## OsZn$_{2}$Cl$_{8}$ (space group P-1)
HSE06 hybrid DFT results
calculated band gap: 1.70 eV

## NpTlCsF$_{6}$ (space group P312)
HSE06 hybrid DFT results
calculated band gap: 4.12 eV

## Pb3BiV3O12 (space group Cc), on the r2SCAN structure
evGW0 results
calculated band gap: 4.59 eV

## CsHgC$_{2}$O$_{6}$ (space group C2/c)
HSE06 hybrid DFT results
calculated band gap: 0.48 eV

## Na2PaTi2S6 (space group C2/m)
HSE06 hybrid DFT results
calculated band gap: 0.78 eV

## HfCuYS$_{4}$ (space group Imma)
GW (G0W0 from HSE06) results
calculated band gap: 1.42 eV

## FeS (space group Cmme)
HSE06 hybrid DFT results
calculated band gap: 2.02 eV
measured: FeS (hexagonal troilite, P-62c): band gap = 0.04 eV

## Cd$_{0.1}$Zn$_{0.9}$SnAs$_{2}$ (space group I-42d), random solid solution
HSE06 hybrid DFT results
calculated band gap: 0.70 eV

## TiF3 (space group Cmmm)
GW (G0W0 from r²SCAN) results
calculated band gap: 2.28 eV

## alpha-InCuSe$_{2}$, structure from HSE06 relaxation
G0W0 from HSE06 results
calculated band gap: 1.10 eV
measured: band gap = 1.0 eV (chalcopyrite, 298 K)

## monoclinic CuO
PBE0 results
calculated band gap: 3.38 eV

## wurtz-stannite CdAg$_{2}$GeS$_{4}$
GW (G0W0 from r²SCAN) results
calculated band gap: 2.03 eV
measured: CdAg2GeS4 (Pna21): band gap = 2.32 eV (UV/vis/NIR diffuse reflectance)

## VOIBr$_{2}$ (space group P-1)
HSE06 hybrid DFT results
calculated band gap: 1.21 eV

## Pu$_{2}$PaNa$_{3}$S$_{6}$ (space group C2/m)
HSE06 hybrid DFT results
calculated band gap: 0.43 eV

## CdCu$_{2}$GeTe$_{3}$Se (space group Cm)
GW (G0W0 from HSE06) results
calculated band gap: 0.90 eV

## rock-salt AgBr, with r2SCAN cell and atomic positions
G0W0 from HSE06 results
calculated band gap: 2.91 eV
measured: band gap = 2.5 eV (powder, UV-vis diffuse reflectance)